First-principles data

barium azide (Ba(N3)2) in P21/m, #11
functional: r²SCAN+D4
volume: 16 Å³/atom

chalcopyrite magnesium silicon phosphide in I-42d, #122
functional: rVV10
volume: 21 Å³/atom
observed: volume 20.65 Å³/atom (diffraction)